1. CdTe (cadmium telluride), under biaxial strain of +3% in the (001) plane: DFT (LDA) volume 33 Å³/atom; vs expt.: unstrained CdTe (F-43m): volume 34.01 Å³/atom (diffraction)
2. NbGa₃ in No. 139, under biaxial strain of -1.5% in the (001) plane: DFT-PBE volume 16 Å³/atom; vs expt.: unstrained NbGa3 (I4/mmm): volume 15.69 Å³/atom (diffraction)
3. InP (indium phosphide): SCAN volume 25 Å³/atom; vs expt.: volume 25.03 Å³/atom (diffraction)
4. NiAs-type PtSn: DFT (r2SCAN) volume 20 Å³/atom; vs expt.: volume 19.78 Å³/atom (diffraction)
5. ZnTe (zinc telluride): Stillinger-Weber (force field) volume 28 Å³/atom; vs expt.: volume 28.08 Å³/atom (diffraction)
6. ordered Nb₀.₅Ta₀.₅Al in No. 139: PET-OMAD-S (machine-learned potential) volume 16 Å³/atom
7. KF in Fm-3m: DFT (LDA) volume 17 Å³/atom; vs expt.: volume 19.11 Å³/atom (diffraction)
8. hcp hafnium, at 4 GPa: DFT (r2SCAN) volume 22 Å³/atom; vs expt.: Hf (P63/mmc) at ambient pressure: volume 22.35 Å³/atom (diffraction)